Computed values

Task: estimate the PBE+D4 result for Sb2SeTe2 (space group R3m, #160) (ε_biax = +0.8% in the (0001) plane).
Answer: volume 30 Å³ per atom
Experimentally, unstrained Sb2SeTe2 (R-3m) has a volume of 30.32 Å³/atom (302 K, diffraction).

Q: What does LDA give for MgPbZnS3 (space group P3m1, #156) (remark: doubtful: it includes the strain energy of another functional's geometry)?
A: The E_form is -0.9 eV atom⁻¹.

Q: What does r2SCAN+rVV10 give for lead bromide (space group Pnma, #62) (+1% axial strain in the [100] direction)?
A: The volume is 36 Å³ per atom.

Task: estimate the LDA result for WTaP2I2 (space group P-6m2, #187).
Answer: near-Fermi-level density of states (DOS, window half-width ≈ 0.2 eV) 0.832 states/eV per atom

Q: What does r2SCAN+D4 give for LiCH3Se3 (space group Pna21, #33) (remark: doubtful)?
A: The hole effective mass (harmonic mean over directions) is 2.384 m0.

Task: estimate the PBE result for KNbSe3 (space group R3m, #160) (pressure: 1.5 GPa).
Answer: volume 27 Å³ per atom

Q: What does PBE+U give for Mg3ZnO4 (space group Pm-3m) (+0.5% uniaxial strain along [110])?
A: The volume is 10 Å³ per atom.

Task: estimate the MACE-MPA-0 (machine-learned potential) result for Cu2InGaO4 (space group P2/m, #10) (remark: without LO-TO splitting).
Answer: highest Γ-point phonon frequency 626 1/cm